Calculated properties

Task: estimate the PET-OMAD-S (machine-learned potential) result for InSb3SeTe5 [Cm] (remark: doubtful: it includes the strain energy of another functional's geometry).
Answer: formation energy -0.12 eV/atom

In the lab, SrTiO3 (Pm-3m) shows a volume of 11.85 Å³/atom (diffraction).
Task: estimate the DFT (PBEsol) result for SrTiO3 (strontium titanium oxide) [Amm2].
Answer: volume 11.8 Å³/atom

Q: What does WC give for Sb4Sr3 [Fdd2] (remark: doubtful: the gap is so narrow that the bands may be inverted)?
A: The electron effective mass is 0.20 m_e.

Measurements on ZnSe (F-43m) find a band gap of 2.82 eV (zincblende, direct).
Task: estimate the HSE06+SOC result for zinc-blende ZnSe [F-43m].
Answer: computed smallest direct gap 2.127 eV

Q: What does DFT (PBE) give for a sheet of Ga2SeTe (remark: doubtful)?
A: The ionization potential is 5.59 eV.

Task: estimate the DFT (PBEsol) result for FH3HgMg [Amm2].
Answer: longest distance from H to its first shell of neighbours 2.068 Å

Q: What does AM05 give for FeGeSc [P-62m] (uniaxial [0001] strain of +1.6%)?
A: The computed band gap is 0.00 eV.

Q: What does DFT (PBE) give for AlGaSe8V2 [C2] (-0.75% (001) biaxial strain) (remark: doubtful: it includes the strain energy of another functional's geometry)?
A: The energy relative to the unstrained cell is 4.202 meV/atom.

Q: What does DFT (PBEsol) give for Ge3Si5 [P-43m] (uniaxial [110] strain of -2.25%)?
A: The volume is 20.8 Å³/atom.

Task: estimate the DFT (PBEsol) result for Mg3Zn2CdS3Se3 [P31m] (+2.4% uniaxial strain along [0001], other dimensions held).
Answer: electron effective mass 0.15 m_e

Task: estimate the DFT-LDA result for HfGeO4 (hafnium germanate) [P4/nbm] (remark: doubtful: it includes the strain energy of another functional's geometry).
Answer: formation energy -2.94 eV/atom

Task: estimate the DFT (PBE) result for Ag9BiInSn [P3m1] (-1% (0001) biaxial strain).
Answer: lattice constant a 6.020 Å, lattice constant c 7.540 Å, density 9.918 g/cm³, mean distance to the nearest neighbour 2.987 Å, shortest distance from Sn to its first shell of neighbours 3.011 Å and longest distance from Sn to its first shell of neighbours 3.039 Å

Task: estimate the DFT-LDA result for AsFe2Ga [P21] (-2% (001) biaxial strain).
Answer: density of states within about 0.2 eV of the Fermi level 1.066 states/eV per atom, energy relative to the unstrained cell 10.01 meV/atom and mean in-plane stress, positive in tension -6.957 GPa

Q: What does DFT (PBEsol) give for Ag5Br2N [R-3m]?
A: The lattice constant a is 4.059 Å, the lattice constant c is 33.35 Å, the density is 7.465 g/cm³ and the mean distance to the nearest neighbour is 2.511 Å.

Q: What does DFT (PBEsol) give for MgZr3 [Pm-3n]?
A: The lowest optical phonon at the zone centre (negative if imaginary) is 82.10 cm⁻¹.

Q: What does PBEsol+D3(BJ) give for Cd2HgSe3 [P3m1]?
A: The bulk modulus is 63 GPa.

Task: estimate the DFT (PBEsol) result for AlZn [Cm] (-0.5% (001) biaxial strain).
Answer: density of states within about 0.2 eV of the Fermi level 0.317 states/eV per atom

Task: estimate the DFT (PBE) result for KLi2NaSe2 [P4mm] (+1% (001) biaxial strain) (remark: doubtful).
Answer: static dielectric constant 12.5

Q: What does DFT (PBE) give for MgCdSn2O6 [R3]?
A: The electron effective mass is 0.22 m_e.

Q: What does DFT (PBEsol) give for a sheet of GaS (+1.6% uniaxial strain along a shortest lattice vector, other dimensions held)?
A: The energy relative to the unstrained cell is 1.523 meV/atom.

When Ge0.75Sn0.25S (Pnma) is measured, the band gap is 1.4 eV (nanostructure, diffuse reflectance).
Q: What does mBJ give for Ge3S4Sn [Cmmm]?
A: The computed band gap is 0.00 eV.

Q: What does DFT-LDA give for Al2AsP [P-4m2]?
A: The computed band gap is 1.10 eV.

Q: What does r2SCAN meta-GGA give for IrSi2Ti [P21/m] (+1% (001) biaxial strain)?
A: The density of states within about 0.2 eV of the Fermi level is 0.461 states/eV per atom, the energy relative to the unstrained cell is 2.117 meV/atom and the mean in-plane stress, positive in tension is 2.538 GPa.

Q: What does MACE-MPA-0 (machine-learned potential) give for B3N2Sb [P63/mmc] (remark: doubtful: it includes the strain energy of another functional's geometry)?
A: The formation energy is 1.58 eV/atom.